DFT results

Experiment gives InN (P63mc) a volume of 15.39 Å³/atom (diffraction). r²SCAN+D3(BJ) predicts that InN (P4_2/mnm, #136) has an average volume per atom of 16 Å³ per atom.
r²SCAN+D3(BJ)-ATM gives CaCu2Al (P6_3/mmc, #194) an average volume per atom of 19 Å³ per atom.
r²SCAN predicts that ZnInGaSe2Te2 (C2, #5) has an average volume per atom of 29 Å³ per atom.
LDA predicts that Ga3AlN3As (Pm) has an average volume per atom of 13 Å³ per atom.
r²SCAN gives MoCo2 (P6_3/mmc, #194) an average volume per atom of 12 Å³ per atom.
Experimentally, CeTi2O6 (C2/c) has a volume of 12.28 Å³/atom (diffraction). r²SCAN+rVV10 predicts that CeTi2O6 (P-31m, #162) has an average volume per atom of 12 Å³ per atom.
EAM (force field) gives MgNi2Cu3 (R-3m, #166) (remark: doubtful: it relaxed to a cell whose proportions differ from the given one's by over 8%) an average volume per atom of 14 Å³ per atom.
PET-OMAD-S (machine-learned potential) gives HfPtPd2 (P4/mmm, #123) an average volume per atom of 16 Å³ per atom.